First-principles data

crystal & symmetry & case & theory & remark & result & experimental value \\
\hline
Ruddlesden-Popper Sr2HfO4 & I4/mmm & -0.8% biaxial strain in the (100) plane & DFT-PBE & - & c 12.72 Å; density 6.467 g cm⁻³; mean nearest-neighbour distance 2.160 Å; shortest Sr nearest-neighbour distance 2.394 Å; first-shell Sr bond distance (max.) 2.394 Å; lattice strain Δd/d$_{0}$ of the (100) planes 0.370 % & - \\
tetragonal NbLi$_{4}$O$_{4}$ & No. 87 & uniaxially strained by +1.5% along [100] & DFT-PBEsol & - & c 3.254 Å; density 3.212 g cm⁻³; mean nearest-neighbour distance 1.928 Å; shortest Nb nearest-neighbour distance 1.936 Å; first-shell Nb bond distance (max.) 1.938 Å; average transverse strain -0.495 % & - \\
hcp zinc & - & - & DFT-PBEsol & doubtful & c 4.854 Å & a = 2.67, c = 4.966 Å (hcp) \\
tetragonal Tl-2201 & No. 139 & ε$_{biax}$ = +1.5% in the (100) plane & DFT-PBE & - & c 24.20 Å; density 7.543 g cm⁻³; mean nearest-neighbour distance 2.145 Å; shortest Cu nearest-neighbour distance 1.933 Å; first-shell Cu bond distance (max.) 1.983 Å & unstrained Tl2Ba2CuO6 (I4/mmm): a = 3.866, c = 23.239 Å (O6+delta), density 8.06 g/cm³ \\
tetragonal BST50 & No. 107 & uniaxially strained by +1% along [100] & DFT-PBEsol & - & c 7.924 Å; density 5.593 g cm⁻³; mean nearest-neighbour distance 2.089 Å; shortest Ba nearest-neighbour distance 2.765 Å; first-shell Ba bond distance (max.) 2.832 Å; average transverse strain -0.302 % & - \\
rhombohedral Zn$_{5}$S$_{3}$Se$_{2}$ & No. 160 & ε$_{biax}$ = +3% in the (10$\bar{1}$0) plane & DFT (LDA) & - & c 48.42 Å; density 4.694 g cm⁻³; mean nearest-neighbour distance 2.351 Å; shortest Se nearest-neighbour distance 2.396 Å; first-shell Se bond distance (max.) 2.462 Å; lattice strain Δd/d$_{0}$ of the (10$\bar{1}$0) planes -2.425 % & - \\
hexagonal lead chloride & No. 186 & - & rev-vdW-DF2 & doubtful & c 10.98 Å & - \\
ferroelectric LiNbO3 & R3c & -0.5% biaxial strain in the (10-10) plane & DFT-PBEsol & - & c 13.74 Å; density 4.705 g cm⁻³; mean nearest-neighbour distance 1.913 Å; shortest Li nearest-neighbour distance 2.036 Å; first-shell Li bond distance (max.) 2.242 Å; lattice strain Δd/d$_{0}$ of the (10$\bar{1}$0) planes 0.334 % & unstrained LiNbO3 (ferroelectric, R3c): a = 5.15, c = 13.863 Å (single crystal, hexagonal axes); unstrained LiNbO3 (trigonal 3m, R3c): density 4.64 g/cm³ (single crystal) \\
hexagonal WTaSe$_{4}$ & No. 187 & uniaxially strained by +2% along [11$\bar{2}$0] & PBE+D3(BJ) & - & c 12.67 Å; density 9.033 g cm⁻³; mean nearest-neighbour distance 2.559 Å; shortest Se nearest-neighbour distance 2.543 Å; first-shell Se bond distance (max.) 2.591 Å; average transverse strain -0.370 % & unstrained W0.50Ta0.50Se2 (alloy, CdCl2 type, R-3m): density 8.999 g/cm³ (powder, X-ray density) \\
rhombohedral AlAg & No. 166 & uniaxially strained by -2% along [1$\bar{1}$00] & DFT-PBEsol & - & c 13.20 Å; density 6.925 g cm⁻³; mean nearest-neighbour distance 2.736 Å; shortest Ag nearest-neighbour distance 2.736 Å; first-shell Ag bond distance (max.) 2.971 Å; average transverse strain 0.978 % & - \\
tetragonal NbTiN$_{2}$ & No. 123 & uniaxially strained by -2% along [100] & DFT-PBE & - & c 4.333 Å; density 6.894 g cm⁻³; mean nearest-neighbour distance 2.166 Å; shortest Nb nearest-neighbour distance 2.166 Å; first-shell Nb bond distance (max.) 2.167 Å; average transverse strain 0.650 % & - \\
trigonal Al$_{2}$ScIn$_{3}$N$_{6}$ & No. 157 & uniaxially strained by -2.4% along [11$\bar{2}$0] & DFT-PBE & - & c 5.518 Å; density 5.317 g cm⁻³; mean nearest-neighbour distance 1.994 Å; shortest N nearest-neighbour distance 1.889 Å; first-shell N bond distance (max.) 2.201 Å; average transverse strain 0.736 % & - \\
rhombohedral VAuO$_{2}$ & No. 166 & - & PBE+D3(BJ) & doubtful & c 23.32 Å & - \\
Si7C6Ge & R3m & at 1 GPa & r²SCAN+rVV10 & doubtful: the k-mesh, or the interpolation on it, may be too coarse & c 61.34 Å; density 3.446 g cm⁻³; ΔV/V$_{0}$ -1.960 % & - \\
tetragonal Sn$_{2}$Hf$_{4}$SiGeO$_{16}$ & No. 115 & uniaxially strained by -2% along [100] & DFT-PBEsol & doubtful: the cells may differ in a second way, such as a distortion that only some of them made, so their differences needn't come from the stated change & c 6.512 Å; density 7.532 g cm⁻³; mean nearest-neighbour distance 1.859 Å; shortest Si nearest-neighbour distance 1.617 Å; first-shell Si bond distance (max.) 1.671 Å; average transverse strain 0.652 % & - \\
rhombohedral In$_{3}$LiO$_{2}$ & No. 166 & - & DFT-PBEsol & doubtful & c 7.452 Å & - \\
wurtzite AlSb & P63mc & -2.25% biaxial strain in the (10-10) plane & DFT-PBEsol & - & c 6.998 Å; density 4.339 g cm⁻³; mean nearest-neighbour distance 2.640 Å; shortest Sb nearest-neighbour distance 2.640 Å; first-shell Sb bond distance (max.) 2.659 Å; lattice strain Δd/d$_{0}$ of the (10$\bar{1}$0) planes 1.611 % & unstrained AlSb (cubic, F-43m): density 4.26 g/cm³ (298 K) \\
rhombohedral Zr$_{4}$Nd$_{3}$LaO$_{14}$ & No. 166 & ε$_{biax}$ = -1.5% in the (11$\bar{2}$0) plane & DFT-PBEsol & - & c 18.18 Å; density 6.527 g cm⁻³; mean nearest-neighbour distance 2.130 Å; shortest O nearest-neighbour distance 2.065 Å; first-shell O bond distance (max.) 2.331 Å; lattice strain Δd/d$_{0}$ of the (11$\bar{2}$0) planes 1.221 % & - \\
tetragonal GaInAg$_{2}$Se$_{4}$ & No. 82 & ε$_{biax}$ = -1.2% in the (110) plane & DFT-PBEsol & - & c 11.39 Å; density 5.822 g cm⁻³; mean nearest-neighbour distance 2.490 Å; shortest Ga nearest-neighbour distance 2.427 Å; first-shell Ga bond distance (max.) 2.434 Å; lattice strain Δd/d$_{0}$ of the (110) planes 1.255 % & - \\
tetragonal hafnium germanate & No. 88 & - & DFT-PBEsol & doubtful & c 10.44 Å & a = 4.85, c = 10.5 Å (scheelite) \\
tetragonal ScSrB$_{4}$C$_{4}$ & No. 83 & uniaxially strained by -2% along [110] & DFT-PBEsol & - & c 3.587 Å; density 3.677 g cm⁻³; mean nearest-neighbour distance 1.740 Å; shortest Sc nearest-neighbour distance 2.619 Å; first-shell Sc bond distance (max.) 2.736 Å; average transverse strain 0.479 % & - \\
NaO4I & I41/a & -1.2% uniaxial strain along [110] & DFT (LDA) & - & c 11.39 Å; density 4.644 g cm⁻³; mean nearest-neighbour distance 1.883 Å; shortest I nearest-neighbour distance 1.781 Å; first-shell I bond distance (max.) 1.784 Å; average transverse strain 0.367 % & unstrained NaO4I (H0_4 type, I41/a): a = 5.33, c = 11.95 Å; unstrained NaO4I (scheelite type, I41/a): density 4.174 g/cm³ (single crystal, X-ray density, X-ray diffraction) \\
YCu4Al8 & I4/mmm & +1% biaxial strain in the (100) plane & DFT-PBE & - & c 5.195 Å; density 4.590 g cm⁻³; mean nearest-neighbour distance 2.636 Å; shortest Y nearest-neighbour distance 3.041 Å; first-shell Y bond distance (max.) 3.379 Å & unstrained YCu4Al8 (Mn12Th type, I4/mmm): a = 8.748, c = 5.146 Å \\
tetragonal PbCuO$_{2}$ & No. 99 & at 3 GPa & DFT-PBEsol & doubtful & c 3.625 Å & - \\
rhombohedral InSc$_{4}$N$_{5}$ & No. 166 & uniaxially strained by -0.5% along [11$\bar{2}$0] & DFT (LDA) & - & c 38.55 Å; density 5.426 g cm⁻³; mean nearest-neighbour distance 2.222 Å; shortest Sc nearest-neighbour distance 2.201 Å; first-shell Sc bond distance (max.) 2.239 Å; average transverse strain 0.108 % & - \\
tetragonal MoCrO$_{6}$ & No. 99 & - & DFT-PBE & doubtful & c 4.691 Å & - \\
tetragonal AlCeGe & No. 109 & uniaxially strained by +1.5% along [100] & DFT-PBEsol & - & c 14.68 Å; density 6.113 g cm⁻³; mean nearest-neighbour distance 2.694 Å; shortest Al nearest-neighbour distance 2.434 Å; first-shell Al bond distance (max.) 2.447 Å; average transverse strain -0.458 % & unstrained AlCeGe (LaPtSi-type tetragonal, I41md): a = 4.292, c = 14.75 Å (single crystal, 250 K, single-crystal x-ray diffraction) \\
rhombohedral TiSi$_{4}$C$_{5}$ & No. 160 & ε$_{biax}$ = -1.2% in the (11$\bar{2}$0) plane & DFT-PBE & - & c 38.48 Å; density 3.382 g cm⁻³; mean nearest-neighbour distance 1.894 Å; shortest Ti nearest-neighbour distance 1.974 Å; first-shell Ti bond distance (max.) 2.054 Å; lattice strain Δd/d$_{0}$ of the (11$\bar{2}$0) planes 0.549 % & - \\
hexagonal Mo$_{3}$NbN$_{4}$ & No. 187 & ε$_{biax}$ = -1% in the (10$\bar{1}$0) plane & DFT-r2SCAN & - & c 11.32 Å; density 8.978 g cm⁻³; mean nearest-neighbour distance 2.161 Å; shortest N nearest-neighbour distance 2.131 Å; first-shell N bond distance (max.) 2.220 Å; lattice strain Δd/d$_{0}$ of the (10$\bar{1}$0) planes 0.698 % & - \\
hexagonal BiLiO$_{2}$ & No. 187 & - & PBE+D3(BJ) & doubtful & c 4.557 Å & - \\
GaAlP2 & P-4m2 & +1.6% uniaxial strain along [100] & DFT-PBE & - & c 5.461 Å; density 3.130 g cm⁻³; mean nearest-neighbour distance 2.385 Å; shortest Al nearest-neighbour distance 2.380 Å; first-shell Al bond distance (max.) 2.393 Å; average transverse strain -0.370 % & - \\
tetragonal Zr$_{2}$CN & No. 123 & ε$_{biax}$ = +3% in the (100) plane & DFT-PBEsol & - & c 4.751 Å; density 6.759 g cm⁻³; mean nearest-neighbour distance 2.323 Å; shortest C nearest-neighbour distance 2.323 Å; first-shell C bond distance (max.) 2.375 Å; lattice strain Δd/d$_{0}$ of the (100) planes -1.536 % & - \\